DFT results

PaZr (P4/mmm) was studied in r²SCAN, where its incompressibility equals 86 GPa.
MgZnSnO$_4$ (Imma) was studied in r²SCAN+rVV10, where its incompressibility equals 159 GPa.
Within LDA, Sb2Te3 (R-3m) is found to have an incompressibility of 44 GPa. When it is measured, the bulk modulus is 36.1 GPa (alpha, rhombohedral, powder, equation of state from earlier experiments).
Li2ZnSiS4 (I-4) was studied in r²SCAN+rVV10, where its incompressibility equals 51 GPa.
Within r²SCAN, Ga$_4$GeSb$_2$Se (I-42m) is found to have an incompressibility of 55 GPa.
Ba$_{11}$Mg$_8$Bi$_{14}$ (C2/m) was studied in r²SCAN, where its incompressibility equals 31 GPa.
Within r²SCAN+rVV10, ZnIn5S8 (F-43m) is found to have an incompressibility of 73 GPa.
ScTa$_4$C$_4$ (I4/m) was studied in r²SCAN, where its incompressibility equals 246 GPa.
Sc$_8$OsPt$_2$ (C2/m) was studied in r²SCAN, where its incompressibility equals 96 GPa.
WZnAl$_2$ (I4/mmm) was studied in r²SCAN, where its incompressibility equals 165 GPa.
Ca$_2$PbSnTe$_4$ (P4/mmm) was studied in r²SCAN+rVV10, where its incompressibility equals 44 GPa.
Mg$_2$CdTe$_3$ (Cc) was studied in r²SCAN, where its incompressibility equals 38 GPa.
La(CN$_2$)F (Cmcm) was studied in r²SCAN, where its incompressibility equals 105 GPa.
Within r²SCAN, TcSb$_2$ (Pnnm) is found to have an incompressibility of 113 GPa.
Fe$_2$TiSi (Fm-3m) was studied in r²SCAN+rVV10, where its incompressibility equals 256 GPa.
Within r²SCAN, Sc$_3$P$_2$S (Immm) is found to have an incompressibility of 104 GPa.
Within r²SCAN, Pt$_3$Cd$_2$ (P4/m) is found to have an incompressibility of 176 GPa.
Within r²SCAN+rVV10, Sr2NbN3 (C2/c) is found to have an incompressibility of 82 GPa.
Within r²SCAN, Sr$_3$Pd$_2$P$_3$ (Cmcm) is found to have an incompressibility of 68 GPa.
Ba$_3$Ag$_3$In (Cmcm) was studied in r²SCAN, where its incompressibility equals 30 GPa.
FeCo$_5$Ga$_2$ (R-3m) was studied in r²SCAN, where its incompressibility equals 188 GPa.
Within r²SCAN, NbZn$_2$Al (P4/mmm) is found to have an incompressibility of 137 GPa.
BaSrAuN (Cmcm) was studied in r²SCAN, where its incompressibility equals 46 GPa.
Within r²SCAN+rVV10, zircon-type hafnium(IV) silicate is found to have an incompressibility of 243 GPa.
Within r²SCAN, Sc$_2$InS$_4$ (Fd-3m) is found to have an incompressibility of 58 GPa.
Within r²SCAN, scandium monosilicate (Sc$_2$SiO$_5$) (C2/c) is found to have an incompressibility of 164 GPa.
Within r²SCAN, AgIn$_2$SbTe$_2$ (I-4m2) is found to have an incompressibility of 42 GPa.
Within r²SCAN+rVV10, Nb$_3$Te$_4$S$_2$ (C2/m) is found to have an incompressibility of 36 GPa.
Within r²SCAN+rVV10, Ac3PbC (Pm-3m) is found to have an incompressibility of 55 GPa.
Ge(CO$_3$)$_2$ (Pa-3) was studied in r²SCAN, where its incompressibility equals 106 GPa.
Within r²SCAN+rVV10, AgMgGaSe$_3$ (I-42d) is found to have an incompressibility of 56 GPa.
Mg$_2$RuSi (P6$_3$/mmc) was studied in r²SCAN+rVV10, where its incompressibility equals 101 GPa.